First-principles data

Q: What does DFT-PBE give for GeO4Zr (I-4m2, no. 119)?
A: The volume is 12.8 Å³ per atom.
In the lab, GeO4Zr (I41/a) shows a volume of 10.41 Å³/atom (diffraction).

Task: estimate the MACE-MPA-0 (machine-learned potential) result for GaRu3 (I4/mmm, no. 139).
Answer: volume 14.0 Å³ per atom

Task: estimate the DFT-PBEsol result for InNaS2 (R-3m, no. 166).
Answer: volume 20.7 Å³ per atom
As measured, InNaS2 (R-3m) has a volume of 20.76 Å³/atom (diffraction).

Task: estimate the DFT-PBEsol result for Cu8O2SeS (F-43m).
Answer: volume 16.2 Å³ per atom